Computed values

DFT-LDA predicts that anticotunnite dilithium sulfide has a TD-DFT optical penetration depth δ_p at λ = 30.4 nm of 648.4 nm, a TD-DFT optical penetration depth δ_p at λ = 58.4 nm of 31.9 nm, a reflectivity at 30.4 nm (TDDFT) of 0.09 %, a reflectivity at 58.4 nm (TDDFT) of 4.1 % and a ratio of the absorption depth at 30.4 nm to that at 58.4 nm of 20.3. DFT (PBEsol) gives BaSr3 (space group Pm-3m) a magnetization M of 0.00 μ_B/atom. linear response in PBEsol gives NaBe2As2 (space group P-3m1) an electron-phonon coupling strength of 0.62. r2SCAN meta-GGA gives Lu(BF4)F2 (space group P21/m) (remark: without LO-TO splitting) a highest Γ-point phonon frequency of 1102 cm^-1. r2SCAN+rVV10 predicts that thiogallate-type cadmium aluminum sulfide has an E_form of -1.15 eV/atom. the free ion's multiplets predicts that SmTaO4 (samarium orthotantalate) (space group C2/c) has an effective magnetic moment of the free f ion at 300 K of 1.6 μ_B. Experimentally, Sn3(PO4)F3 (R3) has an optical gap of 4.31 eV (at room temperature, by diffuse reflectance, on a powder). HSE06 hybrid DFT gives Sn3(PO4)F3 (space group R3) a calculated minimum direct band gap of 4.77 eV. r2SCAN+rVV10 predicts that SiSe (space group C2/m) has an E_form of -0.28 eV/atom. r2SCAN, for the best-conducting or the mean polarisation gives AuZnIn (space group F-43m) a lowest plasmon energy ħω_p (highest-conductivity or averaged polarization) of 8.54 eV. r2SCAN meta-GGA predicts that RbBiHf2O6 (space group R3) has a magnetization M of 0.00 μ_B/atom. r2SCAN meta-GGA predicts that CaMn2Bi2 (space group P-3m1) has a volume per atom of 28.2 Å^3/atom. G0W0 with spin-orbit coupling predicts that Ba6N3H2I (space group P-3m1) has a calculated bandgap energy of 2.05 eV.